crystal  space group  case  method  remark  result  expt.
Bi1 In4 P1 Sb2  R3m, No. 160  -  TASK  -  density of states within about 0.2 eV of the Fermi level 0.040 states/eV per atom  -
Hg1 La1 Si1 Zn2  I4mm, No. 107  -  optB86b-vdW  -  density of states within about 0.2 eV of the Fermi level 0.260 states/eV per atom  -
Hg1 Mn1 Se2  R-3m, No. 166  -  LDA+SOC  -  density of states within about 0.2 eV of the Fermi level 0.465 states/eV per atom; largest spin moment on one atom 2.484 μB; largest orbital moment on one atom, in size 0.023 μB  -
C1 Ge3  P-3m1, No. 164  -  HSE12s  -  density of states within about 0.2 eV of the Fermi level 0.118 states/eV per atom; shear modulus (Hill average) 68.39 GPa; Young's modulus (Hill average) 167.9 GPa; elastic constant C11 177.8 GPa; elastic constant C12 59.54 GPa; elastic constant C13 44.64 GPa  -
Cd1 Ir1 Rh1 Ti1  I-4m2, No. 119  lattice fixed to that of TiIrRhIn  HSE06  -  density of states within about 0.2 eV of the Fermi level 0.318 states/eV per atom; mean Fermi velocity 7.323 10⁵ m/s  -
FeAl  Imma  +3% biaxial strain in the (001) plane  WC  -  density of states within about 0.2 eV of the Fermi level 0.740 states/eV per atom; mean Fermi velocity 3.147 10⁵ m/s; spin polarisation near the Fermi level -47.45 %; largest spin moment on one atom 2.048 μB  unstrained FeAl (Pm-3m): ordered moment 0 μB (for Fe)
Ge2 Hf1 Zr1  R-3m, No. 166  -  TPSS  -  density of states within about 0.2 eV of the Fermi level 0.255 states/eV per atom; mean Fermi velocity 4.879 10⁵ m/s  -
Mg1 Ni1 O2  I4_1/amd, No. 141  under biaxial strain of +2% in the (001) plane, other dimensions fixed  LDA  not the ground state  density of states within about 0.2 eV of the Fermi level 0.501 states/eV per atom; spin polarisation near the Fermi level 15.98 %; largest spin moment on one atom 0.793 μB  -